DFT (r2SCAN) predicts that TiNbMoAl$_5$ [P4/mmm, No. 123] has a volume per atom of 15.7 Å^3/atom.
DFT (PBEsol) predicts that α-diplatinum silicide has a lattice constant a of 3.929 Å, a cell length c of 5.943 Å, a mass density of 15.14 g/cc, a mean nearest-neighbour (NN) spacing of 2.463 Å, a minimum first-shell distance around Si of 2.463 Å and a first-shell Si bond distance (max.) of 2.463 Å. In experiments on it, a = 3.948, c = 5.963 Å (diffraction) and the density is 15.196 g/cm³ (α, ZrH2 type, at 34 at.% Si, X-ray density).